wurtzite AlN (No. 186) by PBEsol (remark: without LO-TO splitting) → highest zone-center phonon frequency 715 cm-1; vs experimental value: AlN (F-43m): highest zone-centre phonon 646 cm⁻¹ (film, infrared spectroscopic ellipsometry)
PdZnAs (No. 216) by PBEsol → calculated band gap 0.00 eV
SrMgCuGa (No. 160) by HSE06 → volume 25.2 Å³/atom
CuAgGa$_2$Br$_8$ (No. 5), at 6 GPa by r2SCAN → static dielectric constant 5.7